SrCaLaBiO6 (#4) by r2SCANh -> volume 14.8 Å³ per atom
MnScGaS4 (#62) by r²SCAN -> volume 20.6 Å³ per atom
Li2ZnSiTe4 (#121) by HSE06 -> volume 28.9 Å³ per atom
Cs3TmS3 (C2/m) by r2SCAN+rVV10 -> volume 39.0 Å³ per atom
InAl2N3 (#36) by r2SCAN+rVV10 -> volume 11.8 Å³ per atom
CaMo6Se8 (R-3) by r2SCAN+rVV10 -> volume 20.7 Å³ per atom
V2WO6 (#136) by r²SCAN -> volume 10.5 Å³ per atom; vs expt.: volume = 10.55 Å³/atom (diffraction)
α-SnS (Pnma) by rev-vdW-DF2 -> volume 24.6 Å³ per atom; vs expt.: volume = 24.19 Å³/atom (diffraction)
As16S17 (#3) by r2SCAN+rVV10 -> volume 26.1 Å³ per atom
BiInS2 (#11) by r²SCAN -> volume 27.0 Å³ per atom
SrBi4S7 (#8) by r2SCAN+rVV10 -> volume 26.4 Å³ per atom
Zr2Ni (#139) by r²SCAN -> volume 18.5 Å³ per atom; vs expt.: Zr2Ni (I4/mcm): volume = 18.47 Å³/atom (diffraction)
Mg2RuSn (P63/mmc) by r²SCAN -> volume 19.3 Å³ per atom
D024 ZrPt3 (#194) by r²SCAN -> volume 16.3 Å³ per atom; vs expt.: ZrPt3 (Pm-3m): volume = 15.88 Å³/atom (diffraction)
wurtzite CdSe (#186) by r2SCAN+rVV10 -> volume 28.4 Å³ per atom; vs expt.: volume = 28.05 Å³/atom (diffraction)
Zr2Be2Hg (#65) by r²SCAN -> volume 16.4 Å³ per atom
BaSrDySbO6 (#216) by r²SCAN -> volume 14.7 Å³ per atom
ordered In0.125Ga0.875N (#8) by r²SCAN -> volume 11.9 Å³ per atom
SrZn2Sb2 (#164) by vdW-DF-cx -> volume 26.6 Å³ per atom; vs expt.: volume = 27.06 Å³/atom (diffraction)
Tl3TaO4 (#44) by r²SCAN -> volume 21.5 Å³ per atom
Ni5ZnAl2 (#65) by r²SCAN -> volume 11.3 Å³ per atom
YScAl (P63/mmc) by r²SCAN -> volume 24.1 Å³ per atom
CaV3O6 (P21/c) by r2SCAN+U -> volume 10.8 Å³ per atom
ordered Hg0.5Zn0.5Se0.5S0.5 (#160) by r²SCAN -> volume 24.2 Å³ per atom
AgCoPO4 (#2) by r2SCAN+U -> volume 11.7 Å³ per atom; vs expt.: volume = 11.54 Å³/atom (diffraction)
LiBa4CuO4(CO3)2 (#121) by HSE06 -> volume 14.1 Å³ per atom
Ti3TaGe2C2 (#156) by r²SCAN -> volume 13.5 Å³ per atom
CaMg14VO16 (#123) by r2SCAN+U -> volume 9.7 Å³ per atom
La5AsTe4 (#71) by r²SCAN -> volume 33.3 Å³ per atom
SrAgGe2 (#63) by r²SCAN -> volume 23.0 Å³ per atom
Sn3(PO4)2 (#14) by r²SCAN -> volume 17.3 Å³ per atom; vs expt.: volume = 16.85 Å³/atom (diffraction)
Cu3NbTe2Se2 (#35) by r2SCAN+rVV10 -> volume 23.9 Å³ per atom